Calculated properties

LDA run on ReV2 (space group I4/mmm) finished: volume = 13.0 Å³/atom
HSE06 run on I2OTa (space group Pmmn) finished: volume = 30.0 Å³/atom; vs expt.: I2OTa (C2/m): volume = 26.61 Å³/atom (293 K, diffraction)
r2SCAN run on GaO6TaZr (space group P321) finished: mean surface energy of the equilibrium shape = 1.40 J/m², flatness of the equilibrium shape = 1, elongation of the equilibrium shape = 1.18, sphericity of the equilibrium shape = 0.96, formation energy of a 5 nm particle = -2.875 eV per atom
r²SCANh run on GaO4Ta (space group I41md) finished: calculated least direct gap = 3.84 eV, density = 8.09 g/cm³, energy above competing phases = 40 meV/atom
r²SCAN+rVV10 run on Ga2IrLiMg3Pt (space group P-3m1) finished: shear modulus = 36 GPa, Young's modulus = 96 GPa
r2SCAN run on Al2BaC2 (space group I4/mmm) finished: net magnetic moment = 0.00 μB/atom
r²SCAN+rVV10 run on LaTe2Tl (space group R-3m) finished: density = 6.65 g/cm³, energy above competing phases = -2 meV/atom, cohesive energy = 4.22 eV/atom
BEEF-vdW, on RPBE's structures run on RhIrCu2 (space group P4/nmm), (001) surface, slab: large finished: adsorption energy of O by BEEF-vdW = 0.60 eV, adsorption energy of CO by BEEF-vdW = -0.85 eV, adsorption energy of O less that of CO by BEEF-vdW = 1.44 eV
r²SCAN+U run on Ba2SrFe2TiO8 (space group P4/mmm) finished: volume = 13.2 Å³/atom
DD-RSH-CAM with spin-orbit coupling run on Cd2SnSiAs4 (space group I-4) finished: calculated excess of the least direct gap over the band gap by DD-RSH-CAM = 0.00 eV
HSE06 run on AuFeSe2 (space group Pna21) finished: calculated band gap = 1.41 eV
r²SCAN+D4 run on Ge2P2Se6 (space group P21/c) finished: density = 4.41 g/cm³, energy above competing phases = 54 meV/atom; vs expt.: Ge2P2Se6 (amorphous): density = 3.9 g/cm³ (glass)